Computed values

1. MgRh6BeP3 (P-6m2): isotropic Eliashberg theory in PBEsol superconducting T_c within the isotropic approximation to Eliashberg theory 0.0 K
2. W2B (I4/m): isotropic Eliashberg theory in PBEsol superconducting T_c within the isotropic approximation to Eliashberg theory 5.2 K [experimental value: W2B (I4/mcm): superconducting temperature = 3.1 K]
3. LaRh2P2 (P4/nmm): isotropic Eliashberg theory in PBEsol superconducting T_c within the isotropic approximation to Eliashberg theory 2.9 K
4. LiTl2 (I4/mmm): isotropic Eliashberg theory in r2SCAN superconducting T_c within the isotropic approximation to Eliashberg theory 3.1 K
5. BaIn2 (Imma): isotropic Eliashberg theory in PBEsol superconducting T_c within the isotropic approximation to Eliashberg theory 0.0 K
6. Rh3H8 (Pm-3m): isotropic Eliashberg theory in PBEsol superconducting T_c within the isotropic approximation to Eliashberg theory 9.4 K
7. Zr6OsBi2 (P-62m): isotropic Eliashberg theory in PBEsol superconducting T_c within the isotropic approximation to Eliashberg theory 5.8 K
8. TiNb8Ga (R3m): isotropic Eliashberg theory in r2SCAN superconducting T_c within the isotropic approximation to Eliashberg theory 10.5 K
9. LiMg2Tl (Fm-3m): isotropic Eliashberg theory in PBEsol superconducting T_c within the isotropic approximation to Eliashberg theory 0.6 K
10. LaMgCu (P-62m): isotropic Eliashberg theory in PBEsol superconducting T_c within the isotropic approximation to Eliashberg theory 3.0 K
11. LuAu2 (I4/mmm): isotropic Eliashberg theory in PBEsol superconducting T_c within the isotropic approximation to Eliashberg theory 0.0 K
12. AuCu3-type ThSn3: isotropic Eliashberg theory in PBEsol superconducting T_c within the isotropic approximation to Eliashberg theory 1.5 K [experimental value: superconducting temperature = 3.33 K (L1_2)]
13. Y4SiS3 (I4/mmm): isotropic Eliashberg theory in PBEsol superconducting T_c within the isotropic approximation to Eliashberg theory 0.0 K
14. LuCoGa5 (P4/mmm): isotropic Eliashberg theory in PBEsol superconducting T_c within the isotropic approximation to Eliashberg theory 0.0 K
15. Ti3MoC4 (R-3m): isotropic Eliashberg theory in PBEsol superconducting T_c within the isotropic approximation to Eliashberg theory 6.7 K
16. Ti3N2H (R3m): isotropic Eliashberg theory in PBEsol superconducting T_c within the isotropic approximation to Eliashberg theory 1.2 K
17. NbSiAs (P4/nmm): isotropic Eliashberg theory in PBEsol superconducting T_c within the isotropic approximation to Eliashberg theory 0.0 K [experimental value: superconducting temperature = 8.2 K]
18. CaCuSi (P-6m2): isotropic Eliashberg theory in PBEsol superconducting T_c within the isotropic approximation to Eliashberg theory 2.2 K
19. ScNb3Ru4 (Im-3m): isotropic Eliashberg theory in PBEsol superconducting T_c within the isotropic approximation to Eliashberg theory 19.6 K
20. CaGeH (R-3m): isotropic Eliashberg theory in PBEsol superconducting T_c within the isotropic approximation to Eliashberg theory 0.0 K
21. MgZr6CdAl2 (Cmmm): isotropic Eliashberg theory in r2SCAN superconducting T_c within the isotropic approximation to Eliashberg theory 2.0 K
22. LiMoSiAs (P4/nmm): isotropic Eliashberg theory in PBEsol superconducting T_c within the isotropic approximation to Eliashberg theory 0.0 K
23. LaIr3Zn2 (P6/mmm): isotropic Eliashberg theory in PBEsol superconducting T_c within the isotropic approximation to Eliashberg theory 5.7 K
24. LiYPd2As2 (P6_3/mmc): isotropic Eliashberg theory in PBEsol superconducting T_c within the isotropic approximation to Eliashberg theory 2.0 K